We ran r2SCAN+rVV10 on AgScTe2 (P-3m1) and found that its V/N is 26 Å3/atom.
We ran HSEsol on Ca5Pb2HgBr16 (Cm, monoclinic) and found that its V/N is 35 Å3/atom.
We ran HSE06 on Ba15PbCu32O32 (I-4m2) and found that its V/N is 17 Å3/atom.
When BaSrCaMoO6 (F-43m, cubic) is calculated with r2SCAN, the V/N is 14 Å3/atom.
We ran r2SCAN on DyCd2 (P6/mmm, hexagonal) and found that its V/N is 24 Å3/atom.
When BaGdCl5 (C2/c, monoclinic) is calculated with r2SCAN, the V/N is 26 Å3/atom.
When Cu2GeTeS2 (Imm2, orthorhombic) is calculated with r2SCAN+rVV10, the V/N is 21 Å3/atom.
When monoclinic NbTe2 (C2/m) is calculated with r2SCAN+D4, the V/N is 27 Å3/atom. Measurements on it find a volume of 26.20 Å³/atom (diffraction).
When FeCo6Si3 (P2_1/m, monoclinic) is calculated with r2SCAN, the V/N is 11 Å3/atom.
We ran r2SCAN+rVV10 on Ba3Bi5 (Cmcm, orthorhombic) and found that its V/N is 38 Å3/atom.
When Mg2IrSn (P6_3/mmc, hexagonal) is calculated with r2SCAN, the V/N is 19 Å3/atom.
When Be31FeO32 (Fmm2, orthorhombic) is calculated with r2SCAN, the V/N is 7 Å3/atom.
We ran r2SCAN+U on Y24Cu7CrO48 (P-1) and found that its V/N is 13 Å3/atom.
When MgMn4O8 (Imm2, orthorhombic) is calculated with HSE06, the V/N is 11 Å3/atom.
We ran r2SCAN on Y2Rh2Si (C2/c, monoclinic) and found that its V/N is 19 Å3/atom.
We ran r2SCAN on PdO2 (Pnnm, orthorhombic) and found that its V/N is 10 Å3/atom.